Compound; Space group; System; Method; Remark; Result; measured
Ga2CS; P63/mmc; -; PET-OMat-S (machine-learned potential); without LO-TO splitting; top optical phonon 456 cm-1; -
vanadium; Im-3m; -; DFT-PBEsol; -; electrons' mean free path at 300 K 1.525 nm; -
GaBAs2; R3m; +1.6% biaxial strain in the (0001) plane; PBE0@PBE; -; theoretical smallest direct gap 1.560 eV; -
B2NP; I-42d; -; DFT-PBEsol; -; static permittivity 9.1; -
rock-salt NaBr; Fm-3m; +1% uniaxial strain along [001]; DFT-PBEsol; without LO-TO splitting; top optical phonon 140 cm-1; NaBr (Fm-3m): highest zone-centre phonon = 135 cm⁻¹ (film, far-infrared transmission)
zinc selenide; -; -1.5% biaxial strain in the (001) plane; r2SCAN+D3(BJ); -; mean electron mass 0.13 m_e; unstrained ZnSe (F-43m): electron mass = 0.14 m_e (298 K)
ordered Sc0.75Ga0.25N; Cm; -; DFT-PBEsol; -; "shear modulus (Hill average) 63.23 GPa; Young's modulus (Hill average) 167.2 GPa; highest zone-centre vibration of the computed cell 658.9 cm⁻¹; Poisson's ratio (Hill average) 0.322; longitudinal speed of sound in a polycrystal 7.529 km/s; transverse speed of sound in a polycrystal 3.857 km/s"; -
fcc calcium; -; -; AM05; -; "elastic constant C44 14.68 GPa; Drude plasma energy (mean over directions) 4.198 eV; resistivity times mean free path, ρλ (mean over directions) 11.99 10⁻¹⁶ Ω m²; Poisson's ratio (Hill average) 0.293; longitudinal speed of sound in a polycrystal 4.244 km/s; transverse speed of sound in a polycrystal 2.296 km/s"; C44 = 16.3 GPa (inelastic neutron scattering), Poisson's ratio = 0.31 (348 K), longitudinal speed of sound = 4180 m/s (fcc (A1), 348 K), transverse speed of sound = 2.49 km/s
Ta2MoN3; P-6m2; -; PET-MAD-S 1.6 (machine-learned potential); -; lowest optical phonon at the zone centre (negative if imaginary) 107.1 cm⁻¹; -
cubic BAs; F-43m; +4.5% uniaxial strain along [111], other dimensions held; DFT-PBEsol; -; mean electron mass 0.32 m_e; -
zinc-blende GaP; F-43m; -1% biaxial strain in the (001) plane; HSE06@PBE; -; theoretical band gap 2.14 eV; unstrained GaP (zinc blende, F-43m): band gap = 2.34 eV (10 K)
TiInN2; P4/mmm; -; DFT-PBEsol; -; bulk modulus 215 GPa; -